First-principles data

At the DFT-PBE level, double perovskite MoNiBa2O6 shows a largest on-site spin moment of 1.584 μ_B. As measured, it has an ordered moment of 2.04 μB (for Ni, neutron powder diffraction).
At the DFT-PBE level, a Ge substitutional on N (GeN) (site 2 of 2) in β-tin nitride (substitution level 1/16) shows a cell parameter a of 9.191 angstrom, a lattice parameter c of 3.466 angstrom, a mean dopant-site bond length (CN = 3) of 2.417 angstrom and a per-atom volume change ΔV/V_0 of 5.482 %.
At the DFT-PBE level, a Hf substitutional on Sc (HfSc) in Sc2Ge2Te5 (space group P-3m1, #164) (substitution level 1/8) (remark: doubtful) shows a total spin moment m_s of the cell of 0.325 μ_B and a largest on-site spin moment of 0.134 μ_B.
According to DFT (LDA), a H substitutional on N (HN) (next to 3 Ti and 3 Zr) in Ti2Zr2CN3 (space group R-3m, #166) (substitution level 1/12) (remark: doubtful: it includes the strain energy of another functional's geometry) has a ΔE_sub of 2.6 eV.